We ran mBJ on Ta2O5 [Pbam] and found that its calculated band gap is 4.26 eV. In the lab, Ta2O5 (phase not stated) shows a band gap of 4.0 eV (approximate).
We ran EAM (force field) on PtCuAl3 [P3m1] (+2% biaxial strain in the (0001) plane) and found that its E(ε) − E(0) is 5.424 meV/atom and its average in-plane stress (tensile positive) is 2.627 GPa.
When ZnSiN2 [P3m1] (+1.5% biaxial strain in the (0001) plane) is calculated with PBE0@PBE, the calculated band gap is 2.63 eV.
When La2Ba2CuO6 [I4/mmm] is calculated with MACE-MPA-0 (machine-learned potential), the lowest Γ-point phonon frequency excluding acoustic modes (imaginary reported as negative) is -60.62 1/cm.
We ran r2SCAN on ScGa2BN4 [P3m1] and found that its electron effective mass m* is 0.78 m0.
We ran HSE06 on an atomically thin sheet of CaO and found that its IP is 4.80 eV.
We ran r2SCAN+rVV10 on TiMo3S4Se4 [Pmm2] (+3% biaxial strain in the (010) plane) and found that its maximum first-shell bond length around molybdenum is 2.544 Å and its perpendicular strain ε⊥ along the (010) normal is -1.331 %.
When H4MnO2Br2 [C2/m] (+3% uniaxial strain along [010]) is calculated with r2SCAN (remark: not the ground state), the largest local spin magnetic moment μ_spin is 4.545 Bohr magnetons, the E(ε) − E(0) is 0.669 meV/atom and the stress along the uniaxial loading direction (positive for tension) is 0.591 GPa.
We ran LAK on ZrTi5N6 [C2/m] (+1% biaxial strain in the (001) plane) and found that its mean density of states in a window of roughly ±0.4 eV centred on EF is 0.418 states/eV per atom.
When L10 TiGa (+2.4% biaxial strain in the (001) plane) is calculated with PBEsol (remark: doubtful), the average in-plane stress (tensile positive) is 3.929 GPa.
When PbTiO3 [Amm2] is calculated with PBE0, the calculated band gap is 3.78 eV.
We ran PBE on rock-salt SrTe [Fm-3m] and found that its average volume per atom is 38.0 Å^3/atom.
We ran PET-OMat-S (machine-learned potential) on Hf2Nb2TiC5 [I4mm] (at 6 GPa) and found that its average volume per atom is 11.4 Å^3/atom.
When Ga5AlN6 [P3m1] is calculated with GLLB-SC, the electron effective mass m* is 0.22 m0.
When ScTaO4 [P-4m2] is calculated with LDA (VWN), the calculated band gap is 2.48 eV.
We ran HSE06@PBE on Cd2ZnSe3 [P3m1] (-1.5% biaxial strain in the (11-20) plane) and found that its calculated Eg (direct) is 1.534 eV. When unstrained Cd2ZnSe3 (alloy, P63mc) is measured, the band gap is 1.99 eV (295 K, photoluminescence).
We ran r2SCAN+D4 on InAl5PAs5 [Cm] (remark: doubtful) and found that its electron effective mass m* is 0.32 m0.
When NdOI [P4/nmm] (at 8 GPa) is calculated with HSEsol, the calculated band gap is 2.97 eV.
We ran PBEsol+D3(BJ) on Na2LiF3 [P-3m1] (-1% biaxial strain in the (0001) plane) and found that its lowest Γ-point phonon frequency excluding acoustic modes (imaginary reported as negative) is 148.5 1/cm.
We ran PBE on ordered GaAs0.2Sb0.8 [Imm2] and found that its average volume per atom is 28.7 Å^3/atom.
We ran PBE on LaMn2C [P6222] and found that its average volume per atom is 15.2 Å^3/atom.
When MgGaAlO4 [Imma] is calculated with PBEsol, the hole effective mass mh* harmonically averaged over directions is 1.642 m0.
When In2NAs [R3m] is calculated with PBEsol, the D_calc is 6.238 g/cm^3, the avg. NN distance rNN is 2.287 Å, the length of lattice vector a is 3.854 Å, the c lattice constant is 19.77 Å and the average distance from the N site to its 4 nearest neighbors is 2.258 Å.
When HfCo2 [Fd-3m] (at 12 GPa) is calculated with PET-OMAD-S (machine-learned potential) (remark: without LO-TO splitting), the highest Γ-point phonon frequency is 371 1/cm.
When PbNb2O6 [R3] (+1% biaxial strain in the (0001) plane, other dimensions held) is calculated with PBEsol, the hole effective mass mh* harmonically averaged over directions is 2.480 m0.
When galena (PbS) is calculated with r2SCAN+rVV10, the average volume per atom is 26.1 Å^3/atom. Measurements on it find a volume of 25.98 Å³/atom (200 K, diffraction).
When 2H-WS2 is calculated with GFN1-xTB (tight binding) (remark: doubtful: it relaxed to a cell whose proportions differ from the given one's by over 8%), the average volume per atom is 17.1 Å^3/atom. In the lab, it shows a volume of 17.68 Å³/atom (diffraction).
When perovskite KNiF3 (+0.75% biaxial strain in the (001) plane) is calculated with PBEsol+U (remark: not the ground state; without LO-TO splitting), the highest Γ-point phonon frequency is 479 1/cm. In the lab, unstrained KNiF3 (cubic perovskite, Pm-3m) shows a highest zone-centre phonon of 458 cm⁻¹ (highest of three infrared-active f1u modes, infrared absorption).
We ran PBEsol on SnZnSeTe [Pm] (-2% biaxial strain in the (001) plane) and found that its E(ε) − E(0) is 5.699 meV/atom and its average in-plane stress (tensile positive) is -1.617 GPa.
We ran rev-vdW-DF2 on ordered Hg0.5Cd0.5Se [P3m1] (at 1 GPa) and found that its lowest Γ-point phonon frequency excluding acoustic modes (imaginary reported as negative) is 21.52 1/cm.
We ran WC on bixbyite Al2O3 [Ia-3] and found that its calculated band gap is 5.11 eV. When Al2O3 (α (sapphire), R-3c) is measured, the band gap is 8.8 eV.
When Ta6AuAg [Pm-3] is calculated with SevenNet-l3i5 (machine-learned potential), the average volume per atom is 18.1 Å^3/atom.